Calculated properties

crystal, symmetry, theory, remark, volume [Å³/atom], lab value
Ag₂InGa₂Sn₃, "C222, no. 21", SevenNet-l3i5 (machine-learned potential), doubtful: it relaxed to a cell whose proportions differ from the given one's by over 8%, 23.3, -
Ti2PdGe2, P4/mbm, LDA, -, 15.1, -
Ruddlesden–Popper Sr₃V₂O₇, -, PET-OMAD-S (machine-learned potential), -, 12.1, -
TiNb₄, "C2/m, no. 12", PET-OMAD-S (machine-learned potential), -, 17.3, -
Nb₃N, "Pnma, no. 62", r2SCAN, -, 15.1, -
Ta₂O₃, "R3̄, no. 148", PBEsol, -, 13.5, -
ZrRhZnIn, F-43m, PBEsol, -, 16.9, -
RaCoN₃, "C2/m, no. 12", PET-MAD-S 1.6 (machine-learned potential), -, 19.3, -
SnGeTe2, Cm, PBEsol, -, 28.6, -
CdSn₈, "I4/mmm, no. 139", r2SCAN, -, 26.8, -
BaCaSrFeO₆, "I4̄, no. 82", PBEsol, -, 13.7, -
MgFe₂, "P6₃/mmc, no. 194", PET-OMat-S (machine-learned potential), -, 13.8, -
Fe₂PdNi₆, "C2/m, no. 12", PBEsol, -, 11.1, -
LiIrF6, R-3, r2SCAN, -, 12.2, volume 12.60 Å³/atom (diffraction)
ordered PdBiTe₀.₇₅Se₀.₂₅, "R3, no. 146", PBEsol, -, 23.9, -
Ga₅AlP₂As₄, "Cm, no. 8", r2SCAN, -, 21.9, -
Ca4Zn3In, Fmmm, PET-MAD-S 1.6 (machine-learned potential), doubtful, 25.5, -
WCo₂Pt, "P4/mmm, no. 123", MACE-MPA-0 (machine-learned potential), -, 13.1, -
LaScCu₄, "P6/mmm, no. 191", PET-OMAD-S (machine-learned potential), doubtful: it relaxed to a cell whose proportions differ from the given one's by over 8%, 17.3, -
high tridymite (SiO₂), -, MS2, -, 16.9, volume 15.23 Å³/atom (diffraction)
Li₂TlICl₂, "I4̄2m, no. 121", HISS, -, 26.9, -
U₃RuRh₂Sn₃, "P6̄, no. 174", r2SCAN, -, 21.2, -
MoW₂Pt₆Cu₃, "Cmmm, no. 65", optPBE-vdW, -, 14.9, -
SrTl2As2, C2/m, r2SCAN, -, 30.3, -
ordered Mg₀.₅Zn₀.₅Pd, "Immm, no. 71", r2SCAN, -, 14.7, -
Ti2WCo, Cmmm, HSE06, -, 14.9, -
Ti₂Mo₅, "R3̄m, no. 166", EAM (force field), -, 16.1, -
K₂NaIrBr₆, "C2/m, no. 12", PBEsol, -, 32.0, -
Pt₂NiTe₆, "P3̄1m, no. 162", PBEsol, -, 23.6, -
Ba₂CuAuAs₂, "C2/m, no. 12", r2SCAN, -, 26.3, -
ScGa₃Al₃N₇, "Cm, no. 8", MACE-MPA-0 (machine-learned potential), -, 11.6, -
NbTi₂C₃, "P3̄m1, no. 164", r2SCAN, -, 10.5, -